NaAuC2N2 (R-3, No. 148) (+1% (0001) biaxial strain, out-of-plane dimension fixed) was studied in PBEsol, where its strain energy per atom equals 0.207 meV per atom and its average in-plane stress (tensile positive) equals 0.385 GPa. Within PBEsol, Mn3Co3Sn2 (P-4m2) (-0.8% biaxial strain in the (001) plane) is found to have a total magnetic moment per atom of 1.5 Bohr magnetons per atom. Within r2SCAN, zinc orthosilicate-II (-1.5% equibiaxial strain in (001)) is found to have a strain perpendicular to the (001) plane of 2.057 %. MgCdTe2 (P4/mmm) (-0.5% uniaxial strain along [001]) was studied in LDA, where its minimum optical phonon frequency ω_min at the Γ point (imaginary modes negative) equals 28.76 cm^-1. hafnium(IV) silicate (F222, No. 22) was studied in WC, where its calculated smallest valence-to-conduction band gap at the same k-point equals 4.924 eV. Within PBEsol, a sheet of MoS2 (-1.5% uniaxial strain along a shortest lattice vector) is found to have a minimum optical phonon frequency ω_min at the Γ point (imaginary modes negative) of 286.4 cm^-1. SnZr2CGe2 (I-4m2, No. 119) (-4.5% (001) biaxial strain, out-of-plane dimension fixed) was studied in PBEsol, where its average DOS within approximately ±0.2 eV of the Fermi level equals 0.411 states/eV per atom, its strain energy per atom equals 58.33 meV per atom and its average in-plane stress (tensile positive) equals -9.629 GPa. BaCaRu2O6 (P4/mmm, No. 123) was studied in PBE, where its total magnetic moment per atom equals 0.3 Bohr magnetons per atom. NaTi2CSb (P4/mmm, No. 123) was studied in PBEsol, where its density equals 5.219 g/cc, its average distance from each atom to its closest neighbor equals 2.308 angstrom, its a-axis length equals 4.196 angstrom, its lattice parameter c equals 4.563 angstrom and its average distance from the Sb site to its 4 nearest neighbors equals 2.967 angstrom. Within HSE06@PBE, SnZnO2 (P4mm, No. 99) (under 2 GPa) is found to have a calculated electronic band gap of 1.6 eV. Within optB88-vdW, double perovskite strontium zinc tungstate (P21/c, No. 14) (under uniaxial strain of +1.5% in the [010] direction) (remark: doubtful) is found to have a hole effective mass (harmonic mean over directions) of 0.758 mₑ. spinel Sc2MnSe4 (under uniaxial strain of -3% in the [001] direction) was studied in PBEsol, where its total magnetic moment per atom equals 0.7 Bohr magnetons per atom. As measured, unstrained Sc2MnSe4 (Fd-3m) has a saturation moment per atom of 0.6786 μB (single crystal, in a saturating field, 0.5 K, pulsed-field magnetization to 23 T).